Computed values

TlAlPAs in R3m
functional: LDA
volume: 24.2 Å³/atom

Mg3Cd2Zn3O8 in P3m1
functional: PBE
volume: 13.3 Å³/atom

MgZnTe2 in P3m1
functional: PBE
volume: 32.0 Å³/atom

Si2CO6 in C2, pressure: 10 GPa
functional: MACE-MPA-0 (machine-learned potential)
volume: 9.7 Å³/atom

Pb3Hg2Te5 in C2/m
functional: PBEsol
volume: 30.7 Å³/atom

CdZnNI in R3m
functional: r2SCAN
volume: 19.0 Å³/atom

SnTiS2Se2 in P2/m
functional: PBE+D3(BJ)
volume: 21.9 Å³/atom

Sb2SeTe2 in R3m, +0.5% [1-100] uniaxial strain
functional: PBE+D3(BJ)
volume: 29.6 Å³/atom
observed: unstrained Sb2SeTe2 (R-3m): volume 30.32 Å³/atom (302 K, diffraction)

wurtzite gallium monophosphide, pressure: 2 GPa
functional: PET-MAD-S 1.6 (machine-learned potential)
volume: 19.8 Å³/atom
observed: GaP (F-43m) at ambient pressure: volume 20.24 Å³/atom (diffraction)

Ga2AlAs3 in P3m1
functional: r2SCAN
volume: 22.8 Å³/atom

strontium titanium trioxide in Amm2
functional: rigid-ion Morse (force field)
remark: doubtful
volume: 12.1 Å³/atom
observed: SrTiO3 (Pm-3m): volume 11.91 Å³/atom (diffraction)

AgAl in Fd-3m
functional: MACE-MPA-0 (machine-learned potential)
volume: 17.2 Å³/atom
observed: AgAl (R-3m): volume 17.18 Å³/atom (diffraction)

HfZrTi2O8 in Cm
functional: r2SCAN
volume: 13.3 Å³/atom

SnSiO4 in F222, -3% biaxial strain in the (001) plane
functional: MACE-MPA-0 (machine-learned potential)
volume: 17.3 Å³/atom

In2AlN3 in P-3m1
functional: PET-OMAD-S (machine-learned potential)
volume: 11.1 Å³/atom

Sr2CuO2Br2 in I4/mmm, +1.2% biaxial strain in the (100) plane
functional: PBE+D4
volume: 20.0 Å³/atom
observed: unstrained Sr2CuO2Br2 (I4/mmm): volume 19.50 Å³/atom (diffraction)

KLiTaNbO6 in R3
functional: SevenNet-0 (machine-learned potential)
volume: 12.9 Å³/atom

Ni3Pd in Pmmn
functional: SevenNet-l3i5 (machine-learned potential)
volume: 12.1 Å³/atom

MgZn3O4 in P3m1, biaxially strained by -0.8% in the (0001) plane
functional: PBEsol
volume: 11.8 Å³/atom

SnSi3 in P-4m2
functional: PBE
volume: 23.9 Å³/atom

In4NPAs2 in Pm, Pm site ordering, fraction of unlike pairs = 62%
functional: GFN1-xTB (tight binding)
volume: 24.3 Å³/atom

hexagonal nickel monoantimonide, -2% [0001] uniaxial strain
functional: LAK
volume: 17.9 Å³/atom
observed: unstrained NiSb (P63/mmc): volume 17.22 Å³/atom (diffraction)

GeSi3 in R3m
functional: PBEsol
volume: 20.6 Å³/atom

orthorhombic lanthanum indium oxide in Pnma
functional: SevenNet-0+D3(BJ) (machine-learned potential)
volume: 14.2 Å³/atom
observed: volume 13.97 Å³/atom (295 K, diffraction)

InZn3 in Pmm2
functional: PBEsol
volume: 17.1 Å³/atom

Mn2SnS4 in Cmmm, biaxially strained by -2.4% in the (001) plane
functional: PBEsol
volume: 18.1 Å³/atom

ZnHfP2 in R3m, pressure: 4 GPa
functional: PBE
volume: 21.7 Å³/atom

Zr2Ni in I4/mcm, biaxially strained by +2.4% in the (001) plane
functional: EAM (force field)
volume: 18.1 Å³/atom
observed: unstrained Zr2Ni (I4/mcm): volume 18.32 Å³/atom (diffraction)

zirconium titanate in Cmmm
functional: PBE
volume: 11.9 Å³/atom

pre-perovskite lead(II) titanate in I4/m
functional: MACE-MPA-0 (machine-learned potential)
volume: 15.4 Å³/atom
observed: volume 14.65 Å³/atom (293 K, diffraction)

CoAgSi2 in Pmc21, biaxially strained by -1% in the (100) plane
functional: PBEsol
volume: 13.6 Å³/atom

AuGaO3 in C2/c
functional: SevenNet-l3i5 (machine-learned potential)
volume: 12.7 Å³/atom